We ran PBE on Si13C3 (Pm) and found that its cell length a is 6.183 Å, its lattice parameter b is 3.541 Å and its lattice constant c is 11.94 Å. We ran PBE on N replacing O in N-phase sodium niobium oxide (1 out of 18) and found that its cell length a is 5.560 Å, its lattice constant c is 13.94 Å, its average nearest-neighbor distance at the doped site is 1.965 Å and its ΔV$_{atom}$/V$_{atom}$ is 0.824 %. When Cl replacing O in manganese monoxide (MnO) (No. 166) (1 out of 14) is calculated with r2SCAN, the cell length a is 3.200 Å, the lattice constant c is 7.623 Å, the mean dopant-site bond length (CN = 6) is 2.489 Å and the ΔV$_{atom}$/V$_{atom}$ is 4.718 %. We ran PBE on a slab model of the (10$\bar{1}$0) surface of ditantalum carbide (Ta$_2$C) (film thickness ~8 Å) and found that its cell length a is 3.124 Å, its lattice parameter b is 4.962 Å, its ⟨d$_{NN}$⟩ is 2.153 Å and its thickness between the outermost atoms is 6.762 Å. We ran PBEsol on Mn replacing Ti (8-fold site) in HfTi$_2$NiSi$_4$ (hafnium titanium nickel silicide) (No. 6) (Mn doping level: 12.5%) and found that its cell length a is 4.901 Å, its lattice parameter b is 3.761 Å, its lattice constant c is 6.456 Å, its mean dopant-site bond length (CN = 8) is 2.588 Å and its ΔV$_{atom}$/V$_{atom}$ is -0.989 %. We ran PBEsol on S replacing Br in Na$_4$PBr (No. 166) (1 out of 4) and found that its cell length a is 4.818 Å, its lattice constant c is 24.07 Å, its mean dopant-site bond length (CN = 8) is 2.929 Å and its ΔV$_{atom}$/V$_{atom}$ is -4.795 %. In experiments on Sb2Se3 (Pnma), a = 11.741, b = 3.962, c = 11.585 Å (orthorhombic, 40 K, Pnma setting, powder XRD, on the paper's own axes) and the density is 5.848 g/cm³. We ran rev-vdW-DF2 on orthorhombic antimony(III) selenide and found that its cell length a is 11.90 Å, its lattice parameter b is 4.019 Å, its lattice constant c is 11.45 Å, its ρ is 5.827 g cm⁻³, its ⟨d$_{NN}$⟩ is 2.701 Å and its mean interlayer d-spacing is 5.949 Å. When Sb substituting for Se (4-fold site) in K4SrSe2F2 (P4/mmm) (12.5% Sb) is calculated with PBE+D3(BJ), the cell length a is 4.765 Å and the mean dopant-site bond length (CN = 4) is 3.497 Å. We ran PBE on Cu replacing Mn in Sr$_2$MnFeO$_6$ (strontium manganese iron oxide) (No. 225) (1 out of 4) and found that its cell length a is 7.716 Å, its mean dopant-site bond length (CN = 6) is 2.010 Å and its ΔV$_{atom}$/V$_{atom}$ is 0.155 %. We ran r2SCAN on Ge replacing B in RbMgBO$_3$ (No. 194) (1 out of 6) and found that its cell length a is 5.407 Å, its lattice constant c is 5.794 Å, its mean dopant-site bond length (CN = 3) is 1.779 Å and its ΔV$_{atom}$/V$_{atom}$ is 5.300 %. When ordered Sc$_{0.5}$Al$_{0.5}$N (No. 156) is calculated with PBE, the cell length a is 3.331 Å and the lattice constant c is 20.94 Å. We ran PBE on a Cu atom occupying a Ni lattice site in rhombohedral MnNiTi2O6 (R3, rhombohedral) (sublattice concentration 1/4) and found that its cell length a is 5.097 Å, its lattice constant c is 14.08 Å, its mean dopant-site bond length (CN = 6) is 2.186 Å and its ΔV$_{atom}$/V$_{atom}$ is 0.055 %. As measured, SiO2 (P3221) has a = 4.9, c = 5.397 Å (α-quartz, single crystal) and a density of 2.65 g/cm³ (β-quartz (low-temperature form, trigonal), 293 K). We ran r2SCAN on alpha-quartz silicon dioxide (No. 154) and found that its cell length a is 4.925 Å, its lattice constant c is 5.423 Å, its ρ is 2.628 g cm⁻³, its ⟨d$_{NN}$⟩ is 1.612 Å and its min. internuclear distance is 1.612 Å. When Si substituting for Al (site 1 of 2) in ZnAl2Se2Te2 (C2) (25% Si) is calculated with PBEsol, the cell length a is 8.202 Å, the lattice parameter b is 11.10 Å, the lattice constant c is 5.833 Å, the mean dopant-site bond length (CN = 4) is 2.541 Å and the ΔV$_{atom}$/V$_{atom}$ is 0.049 %. When a sheet of VTaAs2Br2 is calculated with PBEsol, the cell length a is 3.378 Å, the lattice parameter b is 5.832 Å, the ⟨d$_{NN}$⟩ is 2.523 Å, the thickness between the outermost atoms is 3.381 Å and the average distance between Ta and its 6 nearest neighbours is 2.606 Å. We ran PBEsol on CsBrF (No. 139) and found that its cell length a is 4.283 Å, its lattice constant c is 19.61 Å, its ρ is 4.280 g cm⁻³, its ⟨d$_{NN}$⟩ is 2.573 Å and its min. internuclear distance is 2.407 Å. When I replacing Te (site 3 of 4) in WV$_3$S$_4$Te$_4$ (No. 156) (I doping level: 25%) is calculated with rVV10, the cell length a is 3.401 Å, the lattice constant c is 26.38 Å, the mean dopant-site bond length (CN = 3) is 2.704 Å and the ΔV$_{atom}$/V$_{atom}$ is 0.683 %. Experimentally, Ca3NSb (Pm-3m) has a = 4.854 Å (powder X-ray diffraction). We ran PBE on Ca$_3$NSb (No. 221) and found that its cell length a is 4.873 Å, its ρ is 3.673 g cm⁻³, its ⟨d$_{NN}$⟩ is 2.639 Å and its average distance between Sb and its 12 nearest neighbours is 3.446 Å. In the lab, BeSe (F-43m) shows a = 5.139 Å (sphalerite, 298 K) and a density of 4.315 g/cm³ (sphalerite). We ran PBE on zinc blende beryllium selenide (No. 216) and found that its cell length a is 5.181 Å, its ρ is 4.201 g cm⁻³, its ⟨d$_{NN}$⟩ is 2.244 Å and its average distance between Se and its 4 nearest neighbours is 2.244 Å. Experimentally, ScAl2 (Fd-3m) has a = 7.58 Å (powder XRD). When cubic Laves phase ScAl$_2$ is calculated with PBEsol, the cell length a is 7.530 Å. When Pt substituting for Ni in NiSi2 (Fm-3m) (1 in 8) is calculated with PBEsol, the cell length a is 5.442 Å, the mean dopant-site bond length (CN = 8) is 2.446 Å and the ΔV$_{atom}$/V$_{atom}$ is 2.875 %. When PbSnSSe (R3m) is calculated with PBEsol, the cell length a is 4.182 Å, the lattice constant c is 20.48 Å, the ρ is 7.016 g cm⁻³, the ⟨d$_{NN}$⟩ is 2.921 Å and the min. internuclear distance is 2.881 Å. We ran PBEsol on Na substituting for K (site 2 of 3) in K3SbO4 (P2/c) (1 in 12) and found that its cell length a is 6.493 Å, its lattice parameter b is 7.256 Å, its lattice constant c is 5.659 Å, its mean dopant-site bond length (CN = 6) is 2.573 Å and its ΔV$_{atom}$/V$_{atom}$ is -2.095 %. When Sb replacing Cd in CdZn$_3$SO$_3$ (No. 6) ((001) biaxial strain ε$_∥$ = +1.5% (ordered-cell indexing), 1 of 4 sublattice sites) is calculated with PBEsol, the cell length a is 5.555 Å, the lattice parameter b is 3.516 Å, the lattice constant c is 6.202 Å, the mean dopant-site bond length (CN = 4) is 2.338 Å and the ΔV$_{atom}$/V$_{atom}$ is 1.244 %. We ran PBEsol on As replacing Se (site 2 of 2) in ordered Sn$_{0.2}$Ge$_{0.8}$Se$_{0.4}$Te$_{0.6}$ (No. 8) (1 out of 6) and found that its cell length a is 7.262 Å, its lattice parameter b is 4.098 Å, its lattice constant c is 16.93 Å, its mean dopant-site bond length (CN = 6) is 2.739 Å and its ΔV$_{atom}$/V$_{atom}$ is -1.422 %. When ordered Ge$_{1.5}$Sn$_{1.5}$N$_4$ (No. 174) is calculated with PBE, the cell length a is 8.515 Å and the lattice constant c is 3.280 Å. We ran PBEsol on intermetallic Ni$_3$Al$_4$ (No. 12) and found that its cell length a is 8.649 Å, its lattice parameter b is 3.272 Å, its lattice constant c is 6.134 Å, its ρ is 5.454 g cm⁻³, its ⟨d$_{NN}$⟩ is 2.442 Å and its lattice parameter β (conventional cell) is 95.05 deg. We ran r2SCAN on Cr substituting for Ir in IrO2 (P42/mnm) (1 in 8) and found that its cell length a is 4.484 Å, its lattice constant c is 3.135 Å, its mean dopant-site bond length (CN = 6) is 1.951 Å and its ΔV$_{atom}$/V$_{atom}$ is -0.985 %. We ran PBEsol on Cl replacing S in ullmannite nickel antimonide sulfide (1 out of 8) and found that its cell length a is 5.881 Å, its mean dopant-site bond length (CN = 4) is 2.506 Å and its ΔV$_{atom}$/V$_{atom}$ is 1.240 %. We ran LDA on ordered Mg$_{0.25}$Zn$_{0.75}$O (No. 156) and found that its cell length a is 3.213 Å, its lattice constant c is 10.25 Å, its ρ is 5.155 g cm⁻³, its ⟨d$_{NN}$⟩ is 1.950 Å and its min. internuclear distance is 1.941 Å. We ran r2SCAN on In replacing Cd (site 2 of 4) in ordered CdSe$_{0.25}$Te$_{0.75}$ (No. 6) (1 out of 16) and found that its cell length a is 7.466 Å, its lattice parameter b is 4.599 Å, its lattice constant c is 7.912 Å, its mean dopant-site bond length (CN = 4) is 2.868 Å and its ΔV$_{atom}$/V$_{atom}$ is 1.099 %. We ran r2SCAN on Ga3AlSb4 (Pmm2) and found that its cell length a is 4.346 Å, its lattice parameter b is 8.692 Å and its lattice constant c is 6.146 Å.